{"compound": "AgMgN", "space_group": "No. 62", "method": "DFT-PBEsol", "formation energy [eV/atom]": -0.05}
{"compound": "ZnCd2MgO4", "space_group": "No. 6", "system": "neutral zinc-on-cadmium antisite defect (Zn_Cd) (site 1 of 2), 32-atom simulation cell, with respect to the elemental phases", "method": "revPBE", "remark": "doubtful: it includes the strain energy of another functional's geometry", "formation energy [eV]": -1.13}
{"compound": "MoWS2Se2", "space_group": "No. 187", "system": "tellurium-for-selenium substitution (Te_Se), substitution level 1/8", "method": "rev-vdW-DF2", "substitution energy [eV]": 0.95}
{"compound": "CoOsSb4", "space_group": "No. 10", "method": "DFT (LDA)", "lattice constant a [Å]": 5.741, "lattice constant b [Å]": 3.243, "lattice constant c [Å]": 6.490, "density [g/cm³]": 10.12, "mean distance to the nearest neighbour [Å]": 2.523, "β of the conventional cell [°]": 90.31}
{"compound": "(111) bcc Cr surface", "system": "film thickness 7.3 Å", "method": "r2SCAN+rVV10", "density of states within about 0.2 eV of the Fermi level [states/eV per atom]": 0.850}
{"compound": "(11-20) AlNbTiC surface", "space_group": "No. 187", "system": "film thickness 7.6 Å", "method": "DFT-PBE", "remark": "doubtful: it includes the strain energy of another functional's geometry", "surface energy [J/m2]": 2.55}
{"compound": "Al3P2As", "space_group": "No. 156", "method": "DFT-HSE06", "calculated smallest direct gap [eV]": 3.153}
{"compound": "(010) SnSi2Ge3 surface", "space_group": "No. 44", "system": "H-terminated 6.0 Å slab", "method": "DFT-PBEsol", "ionization potential [eV]": 4.21}
{"compound": "α-quartz SiO2", "space_group": "No. 154", "method": "DFT-r2SCAN", "calculated widest gap near the Fermi level [eV]": 6.463, "calculated gap between filled and empty levels [eV]": 6.463, "observed": "band gap 9.0 eV (quartz, approximate)"}
{"compound": "(100) InSc2N3 surface", "space_group": "No. 12", "system": "film thickness 6.8 Å", "method": "DFT (LDA)", "calculated band gap [eV]": 0.60}
{"compound": "Cd2Zn3Se3Te2", "space_group": "Cm", "system": "Bi substituting for Se (next to 4 Zn), 1 in 9", "method": "DFT-PBEsol", "substitution energy [eV]": 2.20}
{"compound": "rock-salt KCl", "space_group": "Fm-3m", "system": "(001) surface, 12.5 Å film", "method": "DFT-PBE", "ionization potential [eV]": 6.16, "observed": "KCl (Fm-3m): ionisation energy 8.72 eV (photoelectric threshold)"}
{"compound": "SnTiCd2O6", "space_group": "No. 146", "system": "neutral hydrogen interstitial (H_i), 40-atom simulation cell, with respect to the elemental phases", "method": "DFT (LDA)", "remark": "doubtful: it includes the strain energy of another functional's geometry", "formation energy [eV]": 0.36}
{"compound": "Fe3Co2", "space_group": "R-3m", "system": "(0001) surface, 12.3 Å film", "method": "DFT (LDA)", "density of states within about 0.2 eV of the Fermi level [states/eV per atom]": 0.965, "spin polarisation near the Fermi level [%]": -34.52, "largest spin moment on one atom [μB]": 2.484}
{"compound": "ordered In0.5Ga0.5Se", "space_group": "No. 160", "system": "biaxially strained by -1.6% in the ordered crystal's own (0001) plane", "method": "PBE0@PBE", "calculated widest gap near the Fermi level [eV]": 2.023, "calculated gap between filled and empty levels [eV]": 2.023}
{"compound": "Hf3CN2", "space_group": "P-3m1", "system": "neutral Hf vacancy (next to 6 N), 24-atom cell", "method": "DFT-r2SCAN", "mean outward shift of the defect site's first shell of neighbours [Å]": 0.117, "largest shift of a host atom [Å]": 0.117}
{"compound": "(001) Cu3Ni2 surface", "space_group": "No. 12", "system": "film thickness 8.0 Å", "method": "r2SCAN+rVV10", "remark": "doubtful", "density of states within about 0.2 eV of the Fermi level [states/eV per atom]": 0.952}
{"compound": "(010) AlGa2As2Sb surface", "space_group": "No. 8", "system": "film thickness 4.2 Å", "method": "DFT-PBE", "electron affinity [eV]": 3.73}
{"compound": "(0001) A-La2O3 surface", "system": "film thickness 12.1 Å", "method": "HSE06@PBE", "ionization potential [eV]": 6.62}
{"compound": "SnMgN2", "space_group": "No. 187", "method": "SevenNet-0 (machine-learned potential)", "volume [Å³/atom]": 13.5}
{"compound": "half-Heusler ZnLiP", "method": "r2SCAN+D3(BJ)", "volume [Å³/atom]": 15.1, "observed": "volume 16.08 Å³/atom (diffraction)"}
{"compound": "SnO2", "space_group": "No. 154", "system": "neutral vacant oxygen site (Va_O), supercell of 27 atoms, under tin-rich conditions", "method": "AM05", "remark": "doubtful: it includes the strain energy of another functional's geometry", "formation energy [eV]": 0.07}
{"compound": "SbAsP2", "space_group": "P1", "method": "PBE+D3(BJ)", "density [g/cm³]": 5.054, "mean distance to the nearest neighbour [Å]": 2.425, "mean distance from As to its 3 nearest neighbours [Å]": 2.405, "mean distance from Sb to its 3 nearest neighbours [Å]": 2.585}
{"compound": "InPd", "space_group": "No. 123", "system": "neutral vacant palladium site (Va_Pd), In-rich chemical potentials, 32 atoms per supercell, biaxial ε∥ = +1% in (001)", "method": "DFT-PBE", "formation energy [eV]": -0.11}